Calculated properties

Heusler Co2FeGe [Fm-3m]
functional: PW91
remark: doubtful
DOS near E_F (about ±0.2 eV): 0.776 states/eV per atom
electron spin polarization in an energy window around E_F: -49.77 %

HgTi3 [Pm-3n], on the lattice of Ti3Ir
functional: r2SCAN
DOS near E_F (about ±0.2 eV): 0.698 states/eV per atom

fluorite-type copper dialuminide
functional: PBE
DOS near E_F (about ±0.2 eV): 0.283 states/eV per atom
mean Fermi speed: 11.37 10⁵ m/s
shear modulus (VRH average): 54.14 GPa
E_VRH: 136.9 GPa
single-crystal elastic constant C11: 155.9 GPa
single-crystal elastic constant C12: 67.05 GPa
experiment: CuAl2 (I4/mcm): shear modulus 41.4 GPa (4.2 K, ultrasonic pulse-echo); CuAl2 (theta phase, I4/mcm): Young's modulus 109.9 GPa (4.2 K, pulse-echo-overlap ultrasound)

Co4NbTi [F-43m], -1.5% biaxial strain in the (001) plane
functional: LDA
DOS near E_F (about ±0.2 eV): 1.575 states/eV per atom
highest spin moment of any atom: 0.001 μ_B

Ge4ScV [F222], +0.5% biaxial strain in the (010) plane
functional: LDA
DOS near E_F (about ±0.2 eV): 0.464 states/eV per atom

ClNbP [P-6m2]
functional: LDA
DOS near E_F (about ±0.2 eV): 0.478 states/eV per atom

RuCo [Pm], +0.75% biaxial strain in the (001) plane
functional: LDA
DOS near E_F (about ±0.2 eV): 1.415 states/eV per atom
electron spin polarization in an energy window around E_F: -4.21 %
highest spin moment of any atom: 1.189 μ_B

CrN2Zr [P-6m2], on the lattice of ZrMoN2
functional: PBEsol
remark: doubtful
DOS near E_F (about ±0.2 eV): 0.469 states/eV per atom
mean Fermi speed: 1.635 10⁵ m/s

AuGe2Sc2Zn [Pmm2]
functional: PBE
DOS near E_F (about ±0.2 eV): 0.443 states/eV per atom

PbSn [Pm-3m]
functional: LDA
DOS near E_F (about ±0.2 eV): 0.578 states/eV per atom
mean Fermi speed: 12.19 10⁵ m/s
total energy with respect to the P2/c structure: -9.02 meV atom⁻¹

molybdenum [Im-3m], at 6 GPa
functional: r2SCAN
DOS near E_F (about ±0.2 eV): 0.570 states/eV per atom
mean Fermi speed: 8.413 10⁵ m/s

CoNi2Si6 [P-3m1], +6.75% shear strain between [1-100] and [0001]
functional: r2SCAN
DOS near E_F (about ±0.2 eV): 0.190 states/eV per atom